Computed values

Crystal & Symmetry & Case & Functional & Result & experiment \\
\hline
TaWC₂ & P4/mmm & (001) in-plane biaxial strain of +1.5%, no out-of-plane cell relaxation & PBEsol & mean distance to the nearest neighbour 2.204 Å; shortest distance from Ta to its first shell of neighbours 2.204 Å; longest distance from Ta to its first shell of neighbours 2.227 Å & - \\
MgY₂GeS₆ & P-6m2 & pressurized to 8 GPa & PBEsol & density of states within about 0.2 eV of the Fermi level 0.244 states/eV per atom & - \\
Sc₂Ge₂Te₅ & P-3m1 & - & PBEsol & mean electron mass 0.50 electron masses & - \\
Co6GeSi5 & Pmm2 & - & SevenNet-l3i5 (machine-learned potential) & lowest optical phonon at the zone centre (negative if imaginary) 67.11 cm⁻¹ & - \\
YBa₂NbO₆ & P4/mmm & - & HSE06 & calculated smallest direct gap 1.445 eV & YBa2NbO6 (Fm-3m): band gap = 3.8 eV (powder, diffuse reflectance) \\
TiSi₂TaC₄ & P3m1 & - & PET-OMAD-S (machine-learned potential) & lowest optical phonon at the zone centre (negative if imaginary) 75.95 cm⁻¹ & - \\
NiPSe3 & C2/m & - & rev-vdW-DF2 & volume 21.1 Å³ per atom & - \\
ordered Mg₀.₂₅Cd₀.₂₅Zn₀.₅S & Pm & - & PET-MAD-S 1.6+D3(BJ) (machine-learned potential) & energy of formation -1.16 eV per atom & - \\